[PET-OMAD-S (machine-learned potential)] rock-salt tin selenide: atomic volume = 26.3 Å^3/atom [observed: volume = 27.27 Å³/atom (diffraction)]
[DFT-PBEsol] Si4GeCSn2 [Cm, #8], (001) in-plane biaxial strain of +0.75%: atomic volume = 20.8 Å^3/atom
[PET-OMat-S (machine-learned potential)] TiSiO4 [Cmmm]: atomic volume = 9.4 Å^3/atom
[PET-OMat-S (machine-learned potential)] α-iron, at 2 GPa: atomic volume = 11.2 Å^3/atom [observed: Fe (Im-3m) at ambient pressure: volume = 11.77 Å³/atom (300 K, diffraction)]
[SevenNet-l3i5 (machine-learned potential)] K2Na3F5 [R-3m, #166]: atomic volume = 15.5 Å^3/atom
[DFT-PBEsol] HgMg5STe2Se3 [Cm, #8], (100) in-plane biaxial strain of +2.4%: atomic volume = 28.6 Å^3/atom
[LAK] magnesium silicon nitride [R3m, #160]: atomic volume = 10.9 Å^3/atom
[DFT (LDA)] copper gallium diselenide [P63/mmc, #194]: atomic volume = 22.0 Å^3/atom [observed: CuGaSe2 (I-42d): volume = 21.76 Å³/atom (293 K, diffraction)]
[SCAN] Ga3Y [Pm-3m, #221]: atomic volume = 18.9 Å^3/atom
[DFT-PBEsol] SnZr2HfO8 [Amm2, #38]: atomic volume = 11.2 Å^3/atom
[DFT-PBE] half-Heusler lithium zinc nitride: atomic volume = 10.0 Å^3/atom [observed: volume = 9.67 Å³/atom (diffraction)]
[r2SCAN+rVV10] Pb2ScSbO6 [P4/mmm, #123], (100) in-plane biaxial strain of +2.4%: atomic volume = 13.7 Å^3/atom